DFT results

- tetragonal potassium cobalt oxide KCoO₂ (P4/nmm): r2SCAN+rVV10 (remark: not the ground state) volume per atom 14.1 Å^3/atom [expt.: volume = 14.36 Å³/atom (diffraction)]
- orthorhombic hafnium zirconium chromium nitride Hf₂ZrCrN₂ (Amm2): GGA-PBEsol volume per atom 13.8 Å^3/atom